Nb6MoPd (space group Cmmm)
functional: HSE06 hybrid DFT
remark: doubtful: it includes the strain energy of another functional's geometry
ΔHf: -0.16 eV atom⁻¹

Ca₂MnSbO₆ (space group C2/m)
functional: PBEsol+SOC
remark: not the ground state
magnetization M: 0.40 Bohr magnetons per atom

C12H12Br2Cl2CuN2 (space group P-1)
functional: N12-SX
magnetization M: 0.03 Bohr magnetons per atom

Ba2NbO4 (space group I4/mmm)
functional: r2SCAN meta-GGA
cell parameter a: 4.107 Å
c lattice constant: 13.36 Å
theoretical density: 6.361 g/cm³
⟨dNN⟩: 2.231 Å

MgCu2SiSSe3 (space group Cm), Cm order with 50% unlike pairs
functional: DFT (PBEsol)
average volume per atom: 20.7 Å³ per atom

In₂Al₅P₃As₄ (space group R3m)
functional: r2SCAN meta-GGA
me*: 0.34 mₑ

tantalum rhenium sulfide (Ta₂ReS₆) (space group Cm)
functional: rVV10
remark: without LO-TO splitting
highest-frequency Γ mode without LO–TO splitting: 383 cm^-1

hafnium niobium palladium silicide (HfNb₂Pd₁₅Si₃) (space group Cmmm), uniaxial strain ε = -1.6% along [010]
functional: HSE06 hybrid DFT
density of states within about 0.4 eV of the Fermi energy: 0.439 states/eV per atom

Bi₂VAsO₈ (space group I4̄)
functional: TASK
me*: 2.39 mₑ

Al₆BAs₇ (space group R3m)
functional: DFT (PBEsol)
directionally averaged hole effective mass (harmonic mean): 0.177 mₑ

copper iron aluminum oxide (Cu₂FeAlO₄) (space group P3̄m1)
functional: MS-PBEl
remark: doubtful: it includes the strain energy of another functional's geometry
ΔHf: -1.40 eV atom⁻¹

Sr₂SH₂ (space group P3̄m1)
functional: PET-MAD-S 1.6 (machine-learned potential)
ΔHf: -1.38 eV atom⁻¹

intermetallic V₂Cr₂Al₅ (space group Immm), +1% (001) biaxial strain
functional: PET-OMat-S (machine-learned potential)
elastic strain energy: 1.985 meV/atom
average in-plane normal stress (+ tensile, − compressive): 2.224 GPa

intermetallic PdPt₆ (space group C2/m)
functional: PET-OMat-S (machine-learned potential)
B0: 234 GPa

SrTiSb2 (space group R-3m)
functional: r2SCAN meta-GGA
density of states within about 0.2 eV of the Fermi energy: 0.310 states/eV per atom
average vF: 4.304 10⁵ m/s

silver copper tin telluride (AgCuSnTe₃) (space group P2₁/m), +1.6% axial strain along [100] at fixed cross-section
functional: r2SCAN meta-GGA
density of states within about 0.4 eV of the Fermi energy: 0.453 states/eV per atom
elastic strain energy: 1.321 meV/atom
uniaxial stress σ (positive in tension): 1.043 GPa

MoRu12 (space group Im-3)
functional: MGGAC
density of states within about 0.4 eV of the Fermi energy: 1.093 states/eV per atom

intermetallic Co₂PdPtNi₅ (space group P1̄), P1̄ atomic arrangement with 100% mixed pairs
functional: DFT (PBEsol)
remark: doubtful: it relaxed to a cell whose proportions differ from the given one's by over 8%
magnetization M: 0.85 Bohr magnetons per atom

zirconium sulfide (ZrS) (space group P6₃/mmc)
functional: PET-OMat-S (machine-learned potential)
B0: 135 GPa

LaRuCrSi2 (space group I-4m2)
functional: HSE06 hybrid DFT
calculated band-gap energy: 0.00 eV

Hg₅ZnS₂Te₄ (space group P3m1), lattice fixed to that of Cd₅ZnS₂Te₄
functional: DFT (PBEsol)
G_VRH: 14.39 GPa
Young's modulus (Voigt–Reuss–Hill average): 39.43 GPa
elastic stiffness c11: 73.32 GPa
elastic stiffness c12: 38.82 GPa
elastic stiffness c13: 36.72 GPa
elastic stiffness c33: 85.34 GPa

Hg₃Zn₃SSe₅ (space group P3m1)
functional: AM05
calculated band-gap energy: 0.00 eV

PbSiTeO₆ (space group P6̄c2)
functional: HSE06 hybrid DFT
calculated band-gap energy: 3.92 eV

intermetallic Pt₅Pd₂Zn (space group I4/mmm)
functional: r2SCAN meta-GGA
cell parameter a: 3.900 Å
c lattice constant: 15.73 Å
theoretical density: 17.40 g/cm³
⟨dNN⟩: 2.742 Å
shortest Pt–X distance (X in the first shell): 2.736 Å
maximum distance from Pt to its first-shell neighbors: 2.839 Å

intermetallic CrSn₂ (space group P6₂22), +1.5% (0001) biaxial strain
functional: v2-sregTM
magnetization M: 0.90 Bohr magnetons per atom

HgIn₂PbI₃Cl (space group P1), P1 atomic arrangement with 40% mixed pairs
functional: N12
remark: doubtful: it includes the strain energy of another functional's geometry
energy difference ΔE with respect to the Cm arrangement having 42% dissimilar-atom pairs: 2.981 meV/atom

TaTiSi4 (space group P2/c), +1.5% biaxial strain in the (100) plane
functional: r2SCAN+SOC
density of states within about 0.4 eV of the Fermi energy: 0.284 states/eV per atom

UCoSb (space group F-43m)
functional: DFT (PBEsol)
average volume per atom: 20.2 Å³ per atom

AgBC₄N₄ (space group P4̄3m)
functional: HSE06 hybrid DFT
me*: 2.37 mₑ

hafnium zirconium tungsten silicide (HfZrW₂Si₂) (space group Amm2), lattice fixed to that of HfTiW₂Si₂
functional: HSE06 hybrid DFT
calculated band-gap energy: 0.00 eV

MgCdZnSe2S (space group P1), P1 order with 56% unlike pairs
functional: SevenNet-l3i5 (machine-learned potential)
ΔHf: -0.88 eV atom⁻¹

C4H6N4O4 (space group R-3)
functional: HSE06+D3(BJ)
average volume per atom: 9.3 Å³ per atom
measured: volume = 9.41 Å³/atom (293 K, diffraction)